{"compound": "MgCdZn2O4", "space_group": "Amm2", "method": "GGA-PBEsol", "computed largest spacing between adjacent energy levels near the Fermi level [eV]": 0.662, "computed energy separation between the highest filled and lowest empty states [eV]": 0.662}
{"compound": "GaAlN2", "space_group": "P1", "method": "HSE06@PBE", "computed largest spacing between adjacent energy levels near the Fermi level [eV]": 4.372, "computed energy separation between the highest filled and lowest empty states [eV]": 4.372}
{"compound": "ordered Mg0.5Zn0.5S0.5Se0.5", "space_group": "P3m1", "system": "Se(S)^{0} (site 3 of 3), 48-atom host supercell", "method": "vdW-DF-cx", "computed largest spacing between adjacent energy levels near the Fermi level [eV]": 2.036, "computed energy separation between the highest filled and lowest empty states [eV]": 2.036}
{"compound": "ordered PbZr0.5Ti0.5O3", "space_group": "I4mm", "system": "N(O) (next to 1 Zr), 1/18 substitution", "method": "B3LYP", "computed largest spacing between adjacent energy levels near the Fermi level [eV]": 1.494, "computed energy separation between the highest filled and lowest empty states [eV]": 0.000, "total spin moment per cell [μB]": 1, "highest spin moment of any atom [μB]": 0.643}
{"compound": "In2GaN3", "space_group": "P3m1", "system": "V(In)^{0} (site 3 of 4), 36-atom host supercell", "method": "PBEsol0", "computed largest spacing between adjacent energy levels near the Fermi level [eV]": 1.358, "computed energy separation between the highest filled and lowest empty states [eV]": 1.358, "total spin moment per cell [μB]": 3, "highest spin moment of any atom [μB]": 0.543}
{"compound": "Sc5Al2N7", "space_group": "C2/m", "method": "GGA-PBEsol", "computed largest spacing between adjacent energy levels near the Fermi level [eV]": 0.256, "computed energy separation between the highest filled and lowest empty states [eV]": 0.256}
{"compound": "HfSiC2", "space_group": "P1", "method": "GGA-PBEsol", "computed largest spacing between adjacent energy levels near the Fermi level [eV]": 0.657, "computed energy separation between the highest filled and lowest empty states [eV]": 0.657}
{"compound": "Sc2Ge2Te5", "space_group": "P-3m1", "method": "PBE0", "computed largest spacing between adjacent energy levels near the Fermi level [eV]": 1.678, "computed energy separation between the highest filled and lowest empty states [eV]": 1.678}
{"compound": "ordered Rb0.5K0.5Br0.5I0.5", "space_group": "P4/mmm", "method": "B3LYP", "computed largest spacing between adjacent energy levels near the Fermi level [eV]": 5.381, "computed energy separation between the highest filled and lowest empty states [eV]": 5.381}
{"compound": "SnSe2", "system": "V(Sn)^{0} in a sheet, in-plane strain ε_xx = ε_yy = +0.5%, 36 atoms per cell", "method": "HSE06", "computed largest spacing between adjacent energy levels near the Fermi level [eV]": 1.099, "computed energy separation between the highest filled and lowest empty states [eV]": 1.099}
{"compound": "KAuF4", "space_group": "I4/mcm", "method": "PBE+D3(BJ)", "remark": "doubtful", "computed largest spacing between adjacent energy levels near the Fermi level [eV]": 2.721}
{"compound": "ordered Ge0.75Si0.25", "space_group": "R3m", "system": "Al(Ge) (next to 4 Ge), 1/21 substitution", "method": "GGA-PBE", "computed largest spacing between adjacent energy levels near the Fermi level [eV]": 0.223, "computed energy separation between the highest filled and lowest empty states [eV]": 0.000}
{"compound": "ordered Sn0.5Ge0.5Si2N4", "space_group": "Pm", "method": "HSE06@PBE", "computed largest spacing between adjacent energy levels near the Fermi level [eV]": 4.030, "computed energy separation between the highest filled and lowest empty states [eV]": 4.030}
{"compound": "CaFCl", "space_group": "Pmmn", "system": "Se(Cl), doped with 12.5% selenium and biaxially strained by +1.2% in the (100) plane", "method": "GGA-PBEsol", "computed largest spacing between adjacent energy levels near the Fermi level [eV]": 3.788, "computed energy separation between the highest filled and lowest empty states [eV]": 0.398}
{"compound": "KLiSnN2", "space_group": "P-4m2", "system": "In(Sn), 25% In doping", "method": "r²SCAN", "remark": "doubtful: the cells may be in different spin or electronic states, so their differences needn't come from the stated change", "computed largest spacing between adjacent energy levels near the Fermi level [eV]": 0.832, "computed energy separation between the highest filled and lowest empty states [eV]": 0.000}
{"compound": "Ga4Al4P5As3", "space_group": "P1", "system": "neutral Ga vacancy (site 1 of 4), 32-atom cell", "method": "r²SCAN+D3(BJ)", "computed largest spacing between adjacent energy levels near the Fermi level [eV]": 1.236, "computed energy separation between the highest filled and lowest empty states [eV]": 0.000}
{"compound": "stannite Cu2CdSnS4", "system": "Mg(Cu), 12.5% Mg doping", "method": "RPBE", "computed largest spacing between adjacent energy levels near the Fermi level [eV]": 0.654, "computed energy separation between the highest filled and lowest empty states [eV]": 0.000, "experiment": "undoped Cu2CdSnS4 (I-42m): band gap = 1.37 eV"}
{"compound": "MgSnGeO5", "space_group": "Amm2", "system": "F(O) (site 6 of 6), 1/30 substitution", "method": "r²SCAN", "computed largest spacing between adjacent energy levels near the Fermi level [eV]": 2.439, "computed energy separation between the highest filled and lowest empty states [eV]": 0.000}
{"compound": "Ba3SiO5", "space_group": "I4/mcm", "system": "Ti(Si), 1/4 substitution", "method": "GGA-PBEsol", "computed largest spacing between adjacent energy levels near the Fermi level [eV]": 3.146, "computed energy separation between the highest filled and lowest empty states [eV]": 3.146}
{"compound": "ordered In0.2Al0.8P0.6As0.4", "space_group": "R3m", "system": "Al(P)^{0} (next to 3 Al and 1 In), 40-atom host supercell", "method": "GGA-PBE", "remark": "doubtful", "computed largest spacing between adjacent energy levels near the Fermi level [eV]": 0.409}
{"compound": "ordered MoS1.5Se0.25Te0.25", "space_group": "P3m1", "system": "Cl(S) (site 5 of 6), 1/18 substitution", "method": "vdW-DF-cx", "computed largest spacing between adjacent energy levels near the Fermi level [eV]": 0.332, "computed energy separation between the highest filled and lowest empty states [eV]": 0.000}
{"compound": "HfSnO4", "space_group": "Cmmm", "system": "Hf(Sn)^{0}, biaxially strained by +1.6% in the (100) plane (tetragonal {110}), cell of 24 atoms", "method": "HSE06@PBE", "computed largest spacing between adjacent energy levels near the Fermi level [eV]": 3.951, "computed energy separation between the highest filled and lowest empty states [eV]": 3.951}
{"compound": "rutile SnO2", "space_group": "P4_2/mnm", "system": "O(i)^{0}, 24-atom host supercell", "method": "PBEsol+D3(BJ)", "computed largest spacing between adjacent energy levels near the Fermi level [eV]": 0.746, "computed energy separation between the highest filled and lowest empty states [eV]": 0.746, "experiment": "SnO2 (P42/mnm): band gap = 3.5 eV (n-type electrode)"}
{"compound": "Mg3CdZn2Se6", "space_group": "P3m1", "system": "V(Mg)^{0} (site 2 of 3), 36-atom host supercell", "method": "GGA-PBEsol", "remark": "doubtful: the moment doesn't fit the electron count, so bands are partly filled on this k-mesh", "computed largest spacing between adjacent energy levels near the Fermi level [eV]": 1.094, "computed energy separation between the highest filled and lowest empty states [eV]": 0.000}
{"compound": "alpha-cristobalite SiO2", "system": "V(O)^{0}, 24-atom host supercell", "method": "revPBE+D3(BJ)", "computed largest spacing between adjacent energy levels near the Fermi level [eV]": 5.898, "computed energy separation between the highest filled and lowest empty states [eV]": 5.898, "experiment": "undoped SiO2 (α-quartz, P3121): band gap = 8.9 eV"}
{"compound": "γ-HMnO2", "system": "V(O)^{0} (3-fold site), 32-atom host supercell", "method": "r²SCAN", "computed largest spacing between adjacent energy levels near the Fermi level [eV]": 0.889, "computed energy separation between the highest filled and lowest empty states [eV]": 0.889}
{"compound": "CdZn2S3", "space_group": "P3m1", "method": "HSE06@PBE", "computed largest spacing between adjacent energy levels near the Fermi level [eV]": 2.365, "computed energy separation between the highest filled and lowest empty states [eV]": 2.365}
{"compound": "Cs4F2ICl", "space_group": "P4/m", "system": "Se(Cl), 1/4 substitution", "method": "HSEsol", "computed largest spacing between adjacent energy levels near the Fermi level [eV]": 2.838, "computed energy separation between the highest filled and lowest empty states [eV]": 1.239, "total spin moment per cell [μB]": 1, "highest spin moment of any atom [μB]": 0.512}
{"compound": "Li2NaAgS2", "space_group": "P-4m2", "method": "SCAN", "computed largest spacing between adjacent energy levels near the Fermi level [eV]": 2.042, "computed energy separation between the highest filled and lowest empty states [eV]": 2.042}
{"compound": "ordered Al0.25Ga0.75N", "space_group": "P3m1", "method": "r²SCAN", "computed largest spacing between adjacent energy levels near the Fermi level [eV]": 2.801, "computed energy separation between the highest filled and lowest empty states [eV]": 2.801, "experiment": "Al0.25Ga0.75N (alloy, amorphous): optical gap = 4.1 eV (film, from transmission cutoff near 300 nm, UV-visible transmission)"}
{"compound": "AgCl", "space_group": "R-3m", "system": "S(Cl), doped with 25% sulfur and biaxially strained by -3% in the (111) plane", "method": "PBE+D2", "computed largest spacing between adjacent energy levels near the Fermi level [eV]": 0.381, "computed energy separation between the highest filled and lowest empty states [eV]": 0.000, "experiment": "undoped AgCl (Fm-3m): band gap = 3.2 eV (298 K)"}
{"compound": "MgTe", "space_group": "Cmc2_1", "system": "ε_biaxial = +1.5%, strain plane (10-10)", "method": "MS2", "computed largest spacing between adjacent energy levels near the Fermi level [eV]": 2.890, "computed energy separation between the highest filled and lowest empty states [eV]": 2.890, "experiment": "unstrained MgTe (F-43m): band gap = 3.6 eV"}